Calculated properties

crystal & space group & theory & remark & theoretical E$_{g}$ [eV] & expt. \\
\hline
monoclinic F$_{7}$HoPt & #14 & HSE06 hybrid DFT & 4f levels left out & 4.62 & - \\
monoclinic HfO$_{8}$P$_{2}$Sn & #12 & HSE06 hybrid DFT & - & 5.12 & - \\
double perovskite tricalcium tungstate & - & GW (G₀W₀@r2SCAN) & - & 5.29 & band gap = 3.6 eV (powder, diffuse reflectance) \\
AsCu2P3Si2 & #5 & HSE06 hybrid DFT & - & 0.00 & - \\
cebaite-(Ce) (Ba$_{3}$C$_{5}$Ce$_{2}$F$_{2}$O$_{15}$) & - & r2SCAN+U & - & 1.99 & - \\
(O2)AuF6 & P-1 & r2SCAN+rVV10 & - & 0.40 & - \\
Cs3Mn2InCl9 & P-3m1 & HSE06 hybrid DFT & - & 0.29 & - \\
triclinic C$_{9}$H$_{12}$N$_{4}$O$_{4}$S & #2 & HSE06 hybrid DFT & - & 3.91 & - \\
trigonal Cl$_{6}$CsNpV & #149 & HSE06 hybrid DFT & - & 3.78 & - \\
triclinic AgF$_{6}$Si & #2 & r2SCAN meta-GGA & - & 1.00 & - \\
tetragonal Co$_{5}$MnZn$_{2}$ & #139 & r2SCAN meta-GGA & - & 0.00 & - \\
K3NpSn2S6 & C2/m & r2SCAN+rVV10 & - & 0.00 & - \\
paranatrolite (Na$_{2}$Al$_{2}$Si$_{3}$O$_{10}$·3H$_{2}$O) & - & r2SCAN meta-GGA & - & 5.30 & - \\
monoclinic Ag$_{2}$Cl$_{8}$Ni$_{3}$ & #12 & HSE06 hybrid DFT & - & 3.55 & - \\
Ba2AgAtO6 & R-3 & HSE06 hybrid DFT & - & 0.00 & - \\
monoclinic Ir$_{2}$MgNi & #12 & HSE06 hybrid DFT & - & 0.00 & - \\
orthorhombic IrScY & #62 & r2SCAN meta-GGA & - & 0.00 & - \\
monoclinic Na$_{2}$NiRh$_{2}$Se$_{6}$ & #12 & HSE06 hybrid DFT & - & 0.82 & - \\
orthorhombic SSe$_{2}$Sr$_{3}$ & #71 & HSE06 hybrid DFT & - & 3.13 & - \\
monoclinic C$_{20}$H$_{14}$Cl$_{2}$ & #14 & HSE06 hybrid DFT & - & 3.14 & - \\
tetragonal TiV$_{4}$ & #136 & r2SCAN meta-GGA & - & 0.00 & - \\
Ag2F5 & C2/c & HSE06 hybrid DFT & - & 0.00 & - \\
orthorhombic AlCo$_{2}$O$_{4}$ & #74 & HSE06 hybrid DFT & - & 3.24 & - \\
monoclinic K$_{2}$MnS$_{6}$Zr$_{2}$ & #12 & HSE06 hybrid DFT & - & 2.14 & - \\
nitromagnesite (Mg(NO$_{3}$)$_{2}$·6H$_{2}$O) & - & HSE06 hybrid DFT & - & 5.69 & - \\
B33 AlZr & - & r2SCAN meta-GGA & - & 0.00 & band gap = 0 eV (metallic, no gap) \\
triclinic Ba$_{2}$Ir$_{7}$O$_{18}$ & #2 & HSE06 hybrid DFT & - & 0.76 & - \\
Cs5Nb2S4Br9 & Immm & HSE06 hybrid DFT & - & 2.77 & - \\
orthorhombic CsRbSe & #62 & r2SCAN+rVV10 & - & 2.54 & - \\
orthorhombic Am$_{2}$NaS$_{3}$ & #71 & r2SCAN meta-GGA & - & 0.00 & - \\
monoclinic AgO$_{12}$Pu$_{3}$Tl$_{2}$ & #12 & r2SCAN meta-GGA & - & 0.71 & - \\
rhombohedral AsOPuZn & #166 & HSE06 hybrid DFT & - & 0.82 & - \\